Computed values

Compound, Symmetry, System, Method, Remark, Result, measured
Ga3NSb2, Immm, -, r2SCAN+rVV10, doubtful: it includes the strain energy of another functional's geometry, energy of formation 0.09 eV/atom, -
Na₃Bi₂PS₆, P3̄m1, -, MACE-MPA-0 (machine-learned potential), -, elastic constant C44 26.55 GPa; Poisson's ratio (Hill average) 0.238; longitudinal speed of sound in a polycrystal 4.178 km/s; transverse speed of sound in a polycrystal 2.450 km/s; elastic Debye temperature 285.6 K, -
α-quartz SiO₂, P3₂21, biaxially strained by +2% in the (0001) plane, PBE, -, volume 13.5 Å³/atom, unstrained SiO2 (P3121): volume = 12.58 Å³/atom (diffraction)
CuCo2Ni, P-6m2, -, PBEsol, -, "Drude plasma energy (along c) 5.541 eV; resistivity times mean free path, ρλ (mean over directions) 7.015 10⁻¹⁶ Ω m²; resistivity times mean free path, ρλ (in the basal plane) 6.249 10⁻¹⁶ Ω m²; resistivity times mean free path, ρλ (along c) 9.295 10⁻¹⁶ Ω m²", -
YInN₂ (yttrium indium nitride), P4/mmm, -, PBE+D2, -, energy of formation -0.80 eV/atom, -
ordered Ga₀.₅Al₀.₅N, P3m1, -, PBEsol+D3, -, elastic constant C33 392.0 GPa; elastic constant C44 96.30 GPa; Poisson's ratio (Hill average) 0.263; Vickers hardness (empirical estimate) 17.01 GPa; longitudinal speed of sound in a polycrystal 8.589 km/s; transverse speed of sound in a polycrystal 4.868 km/s, -
Cd₅ZnO₆ (cadmium zinc oxide), Amm2, -, PBEsol, -, volume 14.5 Å³/atom, -
SbAlO₃, P4mm, -, r2SCAN, doubtful: it includes the strain energy of another functional's geometry, energy of formation -2.25 eV/atom, -
TaNbO₅ (tantalum niobium oxide), Cm, shear strain of +4.5% between the [100] and [010] directions, r2SCAN, -, calculated smallest direct gap 3.254 eV, -
Pb₂TiSnO₆ (lead titanium tin oxide), I4/m, -, PBEsol, -, lowest optical phonon at the zone centre (negative if imaginary) -73.48 cm⁻¹; mean electronic relative permittivity 7.141, -
Hf₂SnSiO₈, Cmm2, "under biaxial strain of +1.5% in the (010) plane, other dimensions fixed", MACE-MPA-0 (machine-learned potential), -, "energy relative to the unstrained cell 8.183 meV/atom; mean in-plane stress, positive in tension 7.495 GPa", -
InGaAl₂O₆ (indium gallium aluminum oxide), Cm, biaxially strained by +0.75% in the (010) plane, PBEsol, -, lattice constant a 12.41 Å; lattice constant b 3.055 Å; lattice constant c 5.938 Å; density 5.069 g/cm³; mean distance to the nearest neighbour 1.856 Å; shortest distance from Al to its first shell of neighbours 1.771 Å, -
In₆P₄SbAs, Cm, -, PET-OMAD-S+D3(BJ) (machine-learned potential), -, volume 26.4 Å³/atom, -
WC (tungsten carbide), P6₃mc, -, PBE, -, density of states within about 0.2 eV of the Fermi level 0.246 states/eV per atom; mean Fermi velocity 3.398 10⁵ m/s, -
Co₃PdSi₄ (cobalt palladium silicide), R3, biaxially strained by +1% in the (101̄0) plane, GFN1-xTB (tight binding), -, volume 12.4 Å³/atom, -
intermetallic CrFeNi₂, P4mm, -, r2SCAN, doubtful, energy of formation 0.13 eV/atom, -